Computed values

Crystal & Symmetry & System & Method & Remark & Result & expt. \\
\hline
CsHoZnTe3 & No. 63 & on the r2SCAN+rVV10 structure & HLE17 & 4f levels left out & calculated smallest valence-to-conduction band separation at the same k-point 1.92 eV & band gap 2.12 eV (approximate value) \\
AlB2-type magnesium diboride & No. 191 & - & PBEsol, harmonic, on the crystal relaxed again in that & without LO-TO splitting & highest Γ-point phonon frequency 692 cm-1 & - \\
SnGeS3 & No. 14 & - & r²SCAN & - & energy of cohesion 3.62 eV/atom & - \\
monoclinic germanium monophosphide & - & - & LDA & - & V/N 19.1 Å^3/atom & volume 20.75 Å³/atom (90 K, diffraction) \\